compound; symmetry; system; lab value; functional; remark; result
Be2Pb2PAs3; C2; -; -; r2SCAN meta-GGA; -; V/N 23 Å³/atom
Lu4C3; I-43d; -; -; HSE06 hybrid DFT; -; calculated band gap Eg 1.2 eV
MgAl2SnO6; #164; -; -; SOGGA11; -; mh* (harmonic average over directions) 1.549 m_0
CsLiHfF6; #149; -; -; r2SCAN meta-GGA; -; "mass density 4.307 g cm⁻³; mean distance to the closest neighbouring atom 2.120 Å; unit-cell edge length a 5.431 Å; lattice constant c 6.525 Å; avg. NN distance at the Hf site (6 neighbors) 2.004 Å"
TaNbV3; Cm; at 6 GPa; -; HSE12s; -; DOS near EF (about ±0.2 eV) 0.968 states/eV per atom
TlHHfF6; #1; -; -; SevenNet-0 (machine-learned potential); -; "Voigt–Reuss–Hill shear modulus 3.89 GPa; Hill-averaged Young's modulus 10.28 GPa; isotropic Poisson ratio (VRH) 0.322; vL (polycrystal) 1.725 km/s; isotropic aggregate VS 0.884 km/s; θD from elastic constants 111.5 K"
Ba2F2ClBr; #99; -; -; r2SCAN meta-GGA; -; V/N 24 Å³/atom
MoSi2-type Au2Al; I4/mmm; +1% biaxial strain in the (001) plane; -; DFT (PBEsol); -; "DOS near EF (about ±0.2 eV) 0.249 states/eV per atom; mean magnitude of the group velocity on the Fermi surface 11.34 10⁵ m/s; E_strain 1.458 meV per atom; direction-averaged in-plane stress σip (positive for tension) 1.443 GPa"
BaPdInSi2; #107; -; -; rev-vdW-DF2; -; ΔEf -0.5 eV/atom
CaLiP; #194; -; -; HSE06 hybrid DFT; -; K0 53 GPa
In4P3Sb; R3m; -; -; PET-OMat-S (machine-learned potential); -; ΔEf -0.2 eV/atom
MoP2; #36; biaxially strained by +1% in the (100) plane; -; vdW-DF3-opt1; -; V/N 15 Å³/atom
Hg4STe3; Cm; -; -; DFT (PBEsol); -; ΔEf -0.1 eV/atom
Ti2NiAl8; #123; -; -; r2SCAN meta-GGA; -; "mass density 3.651 g cm⁻³; mean distance to the closest neighbouring atom 2.610 Å; unit-cell edge length a 4.011 Å; lattice constant c 10.47 Å; avg. NN distance at the Ti site (12 neighbors) 2.811 Å"
SrZn2F6; #12; -; -; DFT-LDA; -; calculated band gap Eg 4.2 eV
ordered InP0.25Sb0.75; #160; biaxially strained by -4.5% in the (0001) plane; -; r2SCAN meta-GGA; -; frequency of the lowest Γ-point optical mode (negative values denote imaginary frequencies) 27.69 1/cm
GeCl2; #62; -; -; PET-MAD-S 1.6+D3(BJ) (machine-learned potential); -; max. Γ phonon freq. (computed cell) 455.8 1/cm
CdSc2O4; #111; cell parameters taken from CdGa2O4; -; SevenNet-l3i5 (machine-learned potential); without LO-TO splitting; highest phonon wavenumber at q = 0 (without LO–TO splitting) 676 1/cm
Sc3LaAl8; #156; -; -; MACE-MPA-0 (machine-learned potential); -; K0 84 GPa
NaMnCl3; #148; -; volume 23.36 Å³/atom (diffraction); HISS; -; V/N 24 Å³/atom
LiFeBr4; #82; -; -; SevenNet-0 (machine-learned potential); -; ΔEf -1.0 eV/atom
CsKPH; #156; -; -; DFT (PBEsol); -; V/N 30 Å³/atom
InAl3P2As2; #160; 2 GPa; -; DFT (PBEsol); -; "frequency of the lowest Γ-point optical mode (negative values denote imaginary frequencies) 48.05 1/cm; mean clamped-ion dielectric constant 9.421; n∞ (orientational average) 3.069; birefringence (ne − no) 0.026"
La2Cu2SbP; P-6m2; -; -; DFT (PBEsol); without LO-TO splitting; highest phonon wavenumber at q = 0 (without LO–TO splitting) 272 1/cm